Simulation summary

crystal; symmetry; system; theory; calculated electronic band gap [eV]; observed
tetragonal ordered Rb0.5K0.5HI2; I422; -; evGW@r2SCAN; 6.55; -
In5Ir2; -; slab model of the (001) surface, approximately 11 Å thick; PBEsol; 0.00; -
Ga2Sn2Bi; P4/mbm; -; HSE06; 0.00; -
triclinic ordered Cd0.8Mg0.2S0.2Te0.8; P1; -; PBEsol; 0.77; -
orthorhombic AuCsS; Cmcm; -; HISS; 3.06; -
Ca3Sn; P63/m; (0001) surface, 11.0 Å film; r2SCAN+D3(BJ); 0.00; -
SnSe; P21/m; -; HISS; 0.69; SnSe (orthorhombic GeS type, Pnma): band gap = 0.9 eV
tetragonal MoZr5(101) slab; P4/mmm; thickness t = 12.7 Å; PBEsol; 0.00; -
monoclinic As3BiSe6(010) slab; P21/m; thickness t = 3.8 Å; HISS+SOC; 2.21; -
Sc2RuCo; Fm-3m; (110) surface, 4.4 Å film; WC; 0.00; -
tetragonal Ca6GaZn(100) slab; I4/mmm; thickness t = 13.1 Å; HSE06; 0.00; -
orthorhombic FePTi; Pnma; -; HSE06; 0.00; -